AlNiMn (space group P6_3/mmc); WC; magnetization M 1.05 μ_B/atom
FeNa3O4 (space group Pmn2_1), +1.6% (001) biaxial strain, out-of-plane dimension fixed; DFT-LDA; magnetization M 0.38 μ_B/atom
FeLiS2 (space group C2/m), biaxial ε∥ = +1.5%, (001) plane; DFT (PBEsol); magnetization M 0.00 μ_B/atom
Mo3VS8 (space group P-6m2), -1.5% biaxial strain in the (0001) plane; PBE+D3(BJ); magnetization M 0.06 μ_B/atom
HfFe5La3O14 (space group P321); PBE+U; magnetization M 0.22 μ_B/atom
Fe2BaP2I2 (space group Immm); DFT-LDA; magnetization M 0.32 μ_B/atom
NiP2GeSe6 (space group C2); rev-vdW-DF2; magnetization M 0.19 μ_B/atom
CoCuAl (space group P3m1); r2SCAN meta-GGA; magnetization M 0.47 μ_B/atom
RuCaO2Se (space group P4/mmm); PW91 (remark: doubtful); magnetization M 0.08 μ_B/atom
α-VSO5, moments aligned ferromagnetically; DFT (PBE); magnetization M 0.14 μ_B/atom
FeMnBa2O6 (space group P4/mmm), +3% (001) biaxial strain, out-of-plane dimension fixed; r2SCAN meta-GGA; magnetization M 0.70 μ_B/atom
Cr4S3OBr4, freestanding sheet; DFT (PBEsol); magnetization M 1.00 μ_B/atom
Ni2CrGaO5 (space group P63/mmc); PBE+U; magnetization M 0.00 μ_B/atom
NiCo2Ir (space group P4/mmm), external pressure of 16 GPa; DFT (PBEsol); magnetization M 0.96 μ_B/atom
CoAg (space group R-3m); DFT (PBEsol); magnetization M 0.84 μ_B/atom
MnFeNi6 (space group P4/mmm), at 10 GPa; WC; magnetization M 1.16 μ_B/atom
VCaGe2O7 (space group Ama2); PBE+U; magnetization M 0.09 μ_B/atom
FeP2F12 (space group I-42d); r2SCAN meta-GGA; magnetization M 0.27 μ_B/atom
PtCo7Si4 (space group Pmm2); DFT (PBEsol); magnetization M 0.10 μ_B/atom
MgHg2CoO4 (space group Cm); optB88-vdW; magnetization M 0.00 μ_B/atom
FeAgPO4 (space group P2_1/c); r2SCAN meta-GGA; magnetization M 0.00 μ_B/atom
CoFeB2 (space group Amm2); DFT (PBE); magnetization M 0.21 μ_B/atom
Co2Mg (space group P6_3/mmc), (11-20)-layered antiferromagnetic order; DFT-LDA; magnetization M 0.16 μ_B/atom
TaNb2VO8 (space group Cmm2), biaxial ε∥ = -1.5%, (001) plane; SCAN; magnetization M 0.33 μ_B/atom
Al2Co (space group P-3m1); DFT-LDA; magnetization M 0.13 μ_B/atom
VZrSe2Te2, freestanding sheet, biaxial in-plane strain ε = +2.4%; DFT (PBEsol); magnetization M 0.22 μ_B/atom
MnCoP (space group P-62m), under uniaxial strain of +1.5% in the [1-100] direction; DFT-LDA; magnetization M 0.91 μ_B/atom [measured: unstrained MnCoP (Pnma): saturation moment per atom = 1.01 μB (powder, magnetization)]
TiZrBr3Cl3 (space group P31m), biaxial ε∥ = +1%, (0001) plane; DFT (PBE); magnetization M 0.04 μ_B/atom
NbRuO4 (space group Cmmm); DFT-LDA; magnetization M 0.12 μ_B/atom
L12 Ni3Pt (space group Pm-3m), external pressure of 6 GPa; DFT (PBEsol); magnetization M 0.58 μ_B/atom [measured: Ni3Pt (Cu3Au type (L1_2), ordered, Pm-3m) at ambient pressure: saturation moment per atom = 0.38 μB (annealed, ordered; extrapolated to 0 K)]
Sr2MnGaO5 (space group Ima2); r2SCAN meta-GGA; magnetization M 0.44 μ_B/atom
SnMn3Cs2F12 (space group R-3m); r2SCAN meta-GGA; magnetization M 0.28 μ_B/atom